DFT results

formula  symmetry  system  method  result  observed
iridium platinum oxide IrPtO$_4$  Cmmm, No. 65  -  DFT (PBE)  lattice constant a 6.434 Å; lattice constant b 6.470 Å; lattice constant c 3.213 Å; density 11.21 g/cm³; mean distance to the nearest neighbour 1.991 Å; shortest distance from O to its first shell of neighbours 1.980 Å  -
double perovskite Ba$_2$ZnMoO$_6$  -  at 4 GPa  DFT (PBE)  lattice constant a 8.128 Å; density 6.581 g/cm³; mean distance to the nearest neighbour 2.141 Å; shortest distance from Mo to its first shell of neighbours 1.932 Å; longest distance from Mo to its first shell of neighbours 1.932 Å; change in volume -2.959 %  Ba2ZnMoO6 (Fm-3m) at ambient pressure: a = 8.103 Å